DFT results

- monoclinic Ga<sub>3</sub>RuTi<sub>6</sub> [No. 11]: r²SCAN volume 15.6 Å³ per atom
- La2IrAgAl [P21/m]: r²SCAN volume 24.8 Å³ per atom
- monoclinic SnAl<sub>2</sub>InS<sub>6</sub> [No. 15]: r²SCAN volume 22.1 Å³ per atom
- monoclinic SnCs<sub>2</sub>S<sub>2</sub> [No. 14]: r²SCAN+rVV10 volume 36.9 Å³ per atom
- monoclinic UScCa<sub>2</sub>O<sub>6</sub> [No. 14]: r²SCAN+U volume 13.3 Å³ per atom
- orthorhombic CoLa<sub>3</sub>O<sub>7</sub> [No. 63]: r²SCAN+U volume 13.9 Å³ per atom
- BaCd2(PO4)2 [R-3]: r²SCAN volume 13.2 Å³ per atom
- monoclinic AuAgBaSiTe<sub>4</sub> [No. 5]: r²SCAN+rVV10 volume 32.0 Å³ per atom
- rhombohedral Mn<sub>2</sub>LaSi [No. 160]: r²SCAN volume 20.8 Å³ per atom
- monoclinic OsK<sub>4</sub>O<sub>4</sub> [No. 12]: r²SCAN volume 19.0 Å³ per atom
- rhombohedral GaCo<sub>2</sub>Sr [No. 166]: r²SCAN volume 20.3 Å³ per atom
- trigonal InSrNaF<sub>6</sub> [No. 163]: r²SCAN volume 15.9 Å³ per atom
- orthorhombic Al<sub>2</sub>Ir [No. 62]: r²SCAN volume 14.8 Å³ per atom
- rhombohedral Cu<sub>2</sub>NiBa<sub>2</sub> [No. 166]: r²SCAN+rVV10 volume 27.8 Å³ per atom
- trigonal Cu<sub>2</sub>YHoO<sub>4</sub> [No. 164]: r²SCAN volume 15.2 Å³ per atom
- trigonal OsNa<sub>2</sub>F<sub>6</sub> [No. 162]: r²SCAN volume 13.1 Å³ per atom
- tetragonal Al<sub>4</sub>InAg<sub>3</sub>Ba<sub>2</sub> [No. 115]: r²SCAN volume 24.3 Å³ per atom
- orthorhombic C<sub>4</sub>H<sub>14</sub>F<sub>5</sub>InN<sub>2</sub> [No. 72]: r²SCAN+rVV10 volume 8.3 Å³ per atom [measured: volume 8.58 Å³/atom (150 K, diffraction)]
- tetragonal CuFeYSi<sub>2</sub> [No. 119]: r²SCAN volume 15.6 Å³ per atom
- Lu5Ge3C [P63/mcm]: r²SCAN volume 20.5 Å³ per atom
- tetragonal MnAg<sub>2</sub>SiSe<sub>4</sub> [No. 121]: r²SCAN+rVV10 volume 24.4 Å³ per atom
- monoclinic LiSiS<sub>2</sub> [No. 10]: r²SCAN volume 18.8 Å³ per atom
- monoclinic In<sub>3</sub>Zn<sub>3</sub>Sc<sub>2</sub> [No. 6]: r²SCAN volume 19.4 Å³ per atom
- monoclinic KRbCsI<sub>3</sub> [No. 11]: r²SCAN+rVV10 volume 49.8 Å³ per atom